DFT results

γ-O<sub>2</sub>Te(010), 10.2 Å film by r²SCAN => valence band maximum below the vacuum level 6.0 eV
F<sub>6</sub>PdPt(11-20) in #148, 7.9 Å film by GGA-PBEsol => valence band maximum below the vacuum level 7.8 eV
MgTaNbO6 in P42nm, (100) surface, 4.8 Å film by GGA-PBEsol => valence band maximum below the vacuum level 8.1 eV
HfZrO4 in I41/a, (110) surface, 3.6 Å film by GGA-PBE => valence band maximum below the vacuum level 6.0 eV
GaIn<sub>5</sub>Se<sub>6</sub>, 2D form by HSE03 (remark: doubtful) => valence band maximum below the vacuum level 6.4 eV
GaLiS<sub>2</sub>(11-20) in #160, 3.6 Å film by GGA-PBE => valence band maximum below the vacuum level 6.6 eV
2H-AlN(10-10), 8.1 Å film by HSE06@PBE => valence band maximum below the vacuum level 6.5 eV [experiment: AlN (P63mc): ionisation energy 9.5 eV (air-exposed epitaxial film, unchanged after sputter and anneal, synchrotron ARUPS)]
Al<sub>3</sub>As<sub>5</sub>In<sub>2</sub>(100) in #44, 8.3 Å film by GGA-PBEsol => valence band maximum below the vacuum level 5.2 eV
F<sub>2</sub>Sn(111) in #225, 10.0 Å film by GGA-PBEsol => valence band maximum below the vacuum level 5.7 eV
MgPb3I8 in P2/m, sheet, 1 layer by revPBE+D3(BJ) => valence band maximum below the vacuum level 6.0 eV
Cd<sub>3</sub>Se<sub>4</sub>Zn in #121, 2D form, 2 layers by PBE+D3(BJ) => valence band maximum below the vacuum level 5.9 eV
FeB-type SiTi(100), 6.5 Å film by r²SCAN => valence band maximum below the vacuum level 3.0 eV
SSeW in #164, 2D form, 4 layers by WC => valence band maximum below the vacuum level 5.2 eV
α-GeSe, 2D form, 1 layer by HSE06@PBE => valence band maximum below the vacuum level 4.8 eV [experiment: GeSe (orthorhombic (GeS-type, Pnma)): ionisation energy 5.47 eV (photoemission)]
Hf<sub>2</sub>S<sub>6</sub>Zr in #12, 2D form, 2 layers by PBE+rVV10L => valence band maximum below the vacuum level 6.4 eV
Ga<sub>2</sub>SSe in #160, 2D form, 1 layer by PBE+D3(BJ) (remark: doubtful) => valence band maximum below the vacuum level 5.9 eV
diamond-cubic Ge(111), 6.7 Å film, hydrogen-capped by GGA-PBE => valence band maximum below the vacuum level 4.7 eV
CdCl<sub>2</sub> in #166, 2D form, 2 layers by HSE06@PBE => valence band maximum below the vacuum level 8.9 eV
GeSb2Se4 in R3m, sheet, 1 layer by LDA (remark: doubtful) => valence band maximum below the vacuum level 5.0 eV
S<sub>2</sub>Zr(100) in #29, 12.8 Å film by optB88-vdW => valence band maximum below the vacuum level 4.6 eV [experiment: S2Zr (P-3m1): ionisation energy 6.9 eV (single crystal, (001) face, photoemission threshold)]
Br<sub>2</sub>Sr(100) in #62, 17.3 Å film by GGA-PBEsol => valence band maximum below the vacuum level 7.1 eV
MoS<sub>4</sub>W, neutral vacant S site (next to 1 Mo and 2 W) in a sheet, 36-atom cell by GGA-PBE => valence band maximum below the vacuum level 5.8 eV
chalcopyrite CuInSe<sub>2</sub>(110), 8.2 Å film by PBE+D3 => valence band maximum below the vacuum level 5.0 eV [experiment: CuInSe2 (I-42d): ionisation energy 5.65 eV (single crystal, (011) face, photoelectron spectroscopy)]
Al<sub>2</sub>N<sub>5</sub>Sc<sub>3</sub>(100) in #12, 17.6 Å film by GGA-PBEsol => valence band maximum below the vacuum level 4.1 eV
Cs2BrI in P4/mmm, (110) surface, 15.5 Å film by r²SCAN+D3(BJ) => valence band maximum below the vacuum level 5.3 eV
wurtzite AlAs in P63mc, (11-20) surface, 16.0 Å film by WC => valence band maximum below the vacuum level 5.3 eV [experiment: AlAs (F-43m): ionisation energy 6 eV]
GaIn<sub>2</sub>Se<sub>3</sub> in #8, 2D form, 2 layers by PBE+D3(BJ) => valence band maximum below the vacuum level 5.6 eV
GeO<sub>2</sub>(001) in #205, 4.8 Å film by LDA => valence band maximum below the vacuum level 7.7 eV
rock-salt PbSe in Fm-3m, (001) surface, 6.2 Å film by HSE => valence band maximum below the vacuum level 4.8 eV
Cd<sub>3</sub>Hg<sub>2</sub>S<sub>4</sub>Se(11-20) in #160, 8.5 Å film by PBEsol+D3 => valence band maximum below the vacuum level 5.7 eV
Ga4AlP5 in Imm2, (010) surface, 9.7 Å film by GGA-PBE => valence band maximum below the vacuum level 5.4 eV
As<sub>2</sub>GaIn, thin (100)-oriented layer, about 12 Å thick ({11-20} on the underlying hexagonal axes), with Sb for the outermost As by r²SCAN => valence band maximum below the vacuum level 5.1 eV